Computed values

[PBEsol] CuAu-type PtNi(110) surface, d_slab = 9.5 Å: mean NN distance = 2.564 Å, height difference between the highest and lowest nuclei in the film = 7.538 Å, minimum interatomic distance = 2.539 Å
[PBEsol] Si8C5Ge3 in P-4, B substituting for C (site 4 of 4), 1 in 10: calculated ε(lowest unoccupied) − ε(highest occupied) = 0.000 eV
[PET-OMat-S (machine-learned potential)] ordered NiGe0.25Si0.75 in Amm2, #38: E_form = -0.38 eV atom⁻¹
[r²SCAN] Ni2Co3Si10 in C2/m, #12: N(E) within ~0.4 eV of EF = 0.193 states/eV per atom
[SevenNet-l3i5 (machine-learned potential)] CdGePAs(11-20) surface in R3m, #160, d_slab = 6.2 Å: surface energy per unit area = 0.35 J m⁻²
[PBEsol] ordered In0.5Al0.5N in P3m1, #156: a-axis lattice constant = 3.307 Å, c-axis lattice parameter = 5.449 Å, crystal density = 5.463 g/cc, mean NN distance = 1.953 Å, minimum interatomic distance = 1.866 Å
[PBE] MoSi2C3(010) surface in Imm2, #44, d_slab = 4.8 Å: N(E) within ~0.2 eV of EF = 0.153 states/eV per atom
[PBEsol] GeSi2N4 in Pm, neutral Ge vacancy (site 2 of 2), 28-atom cell: calculated largest energy gap near the Fermi level = 2.838 eV, calculated ε(lowest unoccupied) − ε(highest occupied) = 0.000 eV
[RPBE] CuCo in P4/mmm, #123: total magnetic moment per atom = 0.89 μ_B/atom
[PBEsol] Cu2AgCo2(001) surface in C2/m, #12, d_slab = 4.3 Å: N(E) within ~0.2 eV of EF = 1.625 states/eV per atom, spin polarisation of the electronic states near the Fermi level = -81.23 %, largest local magnetic moment (spin contribution) = 1.815 μB
[LDA] ordered WGe0.25Si1.75 in Amm2, #38, neutral H at an interstitial site, cell size N_atoms = 36: N(E) within ~0.4 eV of EF = 0.158 states/eV per atom
[PBE+D3(BJ)] ordered Sb2Te2.5Se0.5 in Cm, #8 (remark: doubtful: it includes the strain energy of another functional's geometry): E_form = -0.14 eV atom⁻¹
[PBE] CoFe5 in P-3m1, #164, Cu on the Fe site (site 3 of 3), biaxial ε∥ = -0.8% in (0001) ({111} in cubic indices), 20% Cu (remark: doubtful): relative change in volume per atom = 4.077 %
[HSE06] Sn3SeTe2(10-10) surface in P-3m1, #164, d_slab = 11.3 Å (remark: doubtful: the step to a band edge, which was taken from another method's bands, may not hold here): calculated band-gap energy = 0.34 eV
[PET-OMat-S (machine-learned potential)] Al2Ga2P3N in Fmm2, #42: E_form = -0.54 eV atom⁻¹
[PBEsol] rock-salt niobium monocarbide(001) surface in Fm-3m, #225, d_slab = 4.4 Å: mean NN distance = 2.127 Å, height difference between the highest and lowest nuclei in the film = 2.236 Å, minimum interatomic distance = 2.127 Å
[PBE] AlIn2Sc3N6(100) surface in C2/m, #12, d_slab = 6.8 Å: ionization energy = 3.80 eV
[r²SCAN] PtS in P42/mmc, (101) surface, 12.1 Å film: calculated lowest direct band-gap energy E_dir = 0.768 eV [measured: bulk PtS (P42/mmc): optical gap = 0.8 eV (300 K, direct)]
[PBEsol] Zn3Mg3S2Se3Te in Pm, #6: conduction-band effective mass = 0.16 m_e
[LDA] ordered ZnSe0.5Te0.5(11-20) surface in R3m, #160, d_slab = 6.3 Å: ionization energy = 5.47 eV
[PBEsol] SnHfS2Se2, neutral vacant Hf site in a sheet, cell size N_atoms = 36: geometric thickness (center to center of the outermost atoms) = 4.178 Å, mean outward relaxation of the nearest neighbours around the defect = -0.262 Å, maximum atomic displacement in the host lattice = 0.727 Å
[PBE] sodium iodide (NaI) in Fm-3m, #225, (110) slab, d_slab = 9.0 Å: ionization energy = 5.68 eV [measured: NaI (Fm-3m): ionisation energy = 7.3 eV (photoemission threshold)]
[PBE] ordered Sn0.5Ge0.5O2(110) surface in I4_1md, #109, d_slab = 9.4 Å: calculated lowest direct band-gap energy E_dir = 1.488 eV
[GFN1-xTB (tight binding)] Ga6PNAs4 in Cm: bulk modulus = 63 GPa
[PBE+D3(BJ)] BiSbNb2Cl16 in C2, #5: E_form = -1.24 eV atom⁻¹
[PBE] cuprostibite (dicopper antimonide), P on the Sb site, 1 of 8 replaced: a-axis lattice constant = 4.003 Å, c-axis lattice parameter = 6.097 Å, average distance from the impurity site to the 9 nearest atoms = 2.614 Å, relative change in volume per atom = -2.243 %
[SCAN] rock-salt MgSe in Fm-3m, (001) surface, 10.9 Å film: ionization energy = 5.64 eV
[r²SCAN] cadmium indium selenide (CdIn2Se4) in Aem2, #39, Sn on the In site (site 1 of 2), 25% Sn doping: calculated largest energy gap near the Fermi level = 0.351 eV, calculated ε(lowest unoccupied) − ε(highest occupied) = 0.000 eV [measured: undoped CdIn2Se4 (P-42m): band gap = 1.55 eV (photocurrent spectral response in a photoelectrochemical cell)]
[PBEsol] NbSiC2 in P3m1, #156, P on the C site (site 5 of 6), 1 of 18 replaced: N(E) within ~0.4 eV of EF = 0.190 states/eV per atom
[PBEsol] TaAlPbBaO6 in I-4m2, #119: a-axis lattice constant = 5.575 Å, c-axis lattice parameter = 7.883 Å
[LDA] CuSnO2 in P4mm, #99, Mg on the Cu site, 1 of 8 replaced (remark: doubtful: it includes the strain energy of another functional's geometry): substitution energy E_sub = -3.89 eV
[BLYP+D3(BJ)] ordered ZnSe0.8Te0.2(100) surface in I-4m2, #119, d_slab = 6.1 Å: surface energy per unit area = 0.75 J m⁻²